Computed values

MACE-MPA-0 (machine-learned potential) run on GaAgAsCl (I2₁2₁2₁) (remark: without LO-TO splitting) finished: highest zone-center phonon frequency = 260 cm-1
PET-MAD-S 1.6 (machine-learned potential) run on TiSiC2 (P63mc) (remark: without LO-TO splitting) finished: highest zone-center phonon frequency = 840 cm-1
revPBE+D3(BJ) run on wurtzite AlSb, uniaxial ε_[0001] = -2.25%, ε⊥ = 0 (remark: without LO-TO splitting) finished: highest zone-center phonon frequency = 346 cm-1; vs measured: unstrained AlSb (F-43m): highest zone-centre phonon 319 cm⁻¹ (infrared reststrahlen reflectivity)
PET-OMAD-S (machine-learned potential) run on tetragonal ZnF₂ (remark: without LO-TO splitting) finished: highest zone-center phonon frequency = 502 cm-1; vs measured: highest zone-centre phonon 522 cm⁻¹ (rutile, single crystal, B2g mode)
PET-OMat-S (machine-learned potential) run on CuAu-ordered GaP₀.₅As₀.₅ (remark: without LO-TO splitting) finished: highest zone-center phonon frequency = 332 cm-1
DFT-PBEsol run on alpha-quartz GeO2 (P3221) (remark: without LO-TO splitting) finished: highest zone-center phonon frequency = 903 cm-1; vs measured: highest zone-centre phonon 960 cm⁻¹ (Raman)
DFT-PBEsol run on AlN (Fm-3m) (remark: without LO-TO splitting) finished: highest zone-center phonon frequency = 461 cm-1; vs measured: AlN (F-43m): highest zone-centre phonon 646 cm⁻¹ (film, infrared spectroscopic ellipsometry)
DFT-PBEsol run on rock-salt CsCl (Fm-3m), +2% biaxial strain in the (001) plane (remark: without LO-TO splitting) finished: highest zone-center phonon frequency = 105 cm-1; vs measured: CsCl (Pm-3m): highest zone-centre phonon 101 cm⁻¹ (film, far-infrared transmission)